Simulation summary

compound, space group, case, method, remark, result, measured
PtNiSi, I4̄m2, -, WC, -, N(E) within ~0.2 eV of EF 0.500 states/eV per atom; ⟨vF⟩ 5.729 10⁵ m/s, -
Au₃In₂, P3̄m1, +0.5% uniaxial strain along [11-20], DFT (PBE), -, volume 22 Å3/atom, -
GaAl4As5, Imm2, -, DFT (PBE), -, volume 24 Å3/atom, -
HgZn3S4, Cm, -, DFT (PBE), -, directionally averaged hole effective mass (harmonic mean) 0.358 m0, -
zinc-blende BP, F-43m, -, DFT (PBE), -, isotropic shear modulus μ (Hill approximation) 162.6 GPa; polycrystalline Young's modulus (Hill) 365.4 GPa; second-order elastic constant C11 339.9 GPa; second-order elastic constant C12 73.02 GPa; second-order elastic constant C44 185.5 GPa, "shear modulus 136 GPa, Young's modulus 362 GPa (polycrystal, nanoindentation), C11 315 GPa (293 K), C12 100 GPa (293 K), C44 190 GPa (single crystal, picosecond interferometry at room temperature)"
Lu2Ge2O5, P-3m1, -, SevenNet-l3i5 (machine-learned potential), doubtful: it relaxed to a cell whose proportions differ from the given one's by over 8%, volume 14 Å3/atom, -
Al₃B₅As₈, P3m1, -, PBE+D3(BJ), -, N(E) within ~0.4 eV of EF 0.327 states/eV per atom, -
α-iron sesquioxide, R3̄c, -, DFT (PBEsol), -, magnetization M 0.0 μB/atom, "saturation moment per atom 0.002 μB (α (hematite), in a saturating field, along perpendicular to [111], weak ferromagnetic moment of canted antiferromagnet)"